1. SnS2 (space group Fd-3m), +1.8% shear strain between [001] and [110]: r2SCAN meta-GGA calculated VBM–CBM gap 1.48 eV [observed: unstrained SnS2 (2H polytype, hexagonal layered, P-3m1): band gap 2.25 eV (single crystal, 300 K, FTIR optical absorption)]
2. B20 RuSi, +3% uniaxial deformation along [001]: r2SCAN meta-GGA strain energy 6.679 meV per atom, uniaxial stress (tension positive) 5.301 GPa
3. NaAl2S3I (space group Cm), -0.75% biaxial strain parallel to (001): GGA-PBEsol average volume per atom 25.9 Å³ per atom
4. MoN2F4 (space group P-1), +1.6% uniaxial strain along [100], other dimensions held: r2SCAN+rVV10 (remark: doubtful: a control may not isolate what it is meant to, or may not be quite as described) strain energy 1.712 meV per atom, uniaxial stress (tension positive) 2.205 GPa
5. ScV2N3 (space group Immm): GGA-PBEsol (remark: without LO-TO splitting) highest-frequency Γ mode without LO–TO splitting 639 cm-1
6. La2FeAlO6 (space group I4/m), +3% biaxial strain parallel to (001): HSE06 hybrid DFT (remark: not the ground state) frequency of the lowest Γ-point optical mode (negative values denote imaginary frequencies) -111.4 cm-1
7. Ca3MgCuAg (space group I4/mmm): r2SCAN meta-GGA ΔH_f -0.10 eV per atom
8. Ag2HgSnS2TeSe (space group P1): r2SCANh (remark: doubtful: it includes the strain energy of another functional's geometry) E_mix (ref. Ag2HgSnS2Se2 and Ag2HgSnS2Te2, both C2) 2.209 meV per atom
9. NiMgGe (space group P4/nmm): DFT-LDA (remark: doubtful: it includes the strain energy of another functional's geometry) ΔH_f -0.38 eV per atom
10. layered hexagonal MgMoN2: PBEsol on HSE06 bands + SOC isotropically averaged electron mobility μ_e at room temperature 157.5 cm² V⁻¹ s⁻¹, in-plane (basal) electron mobility at room temperature 236.2 cm² V⁻¹ s⁻¹, electron mobility along the c axis at room temperature 0.005 cm² V⁻¹ s⁻¹, directionally averaged hole mobility at room temperature 516.8 cm² V⁻¹ s⁻¹, 300 K ab-plane hole mobility μ_h 651.1 cm² V⁻¹ s⁻¹, hole mobility along the c axis at room temperature 248.0 cm² V⁻¹ s⁻¹
11. chalcopyrite CuBSe2 (space group I-42d), -4.5% biaxial strain in (100), no Poisson relaxation: r2SCAN meta-GGA strain energy 52.33 meV per atom, average in-plane stress (σ_xx + σ_yy)/2 (tensile > 0) -12.18 GPa
12. TiIr7 (space group Fm-3m), +2% biaxial strain parallel to (001): HSE06 hybrid DFT calculated VBM–CBM gap 0.00 eV
13. W2RuNi (space group P4/mmm): HSE06 hybrid DFT C13 215.5 GPa, C33 497.5 GPa, C44 182.7 GPa, Poisson's ratio (Hill) 0.302
14. HfGe (space group Pnma): r2SCAN meta-GGA average volume per atom 18.2 Å³ per atom
15. ordered In0.4Sc0.6N (space group C2/m), lattice fixed to that of Y2Sc3N5: HSE06 hybrid DFT frequency of the lowest Γ-point optical mode (negative values denote imaginary frequencies) 111.9 cm-1
16. Si2Te (space group Cmcm), P = 8 GPa: SCAN+rVV10 average volume per atom 22.4 Å³ per atom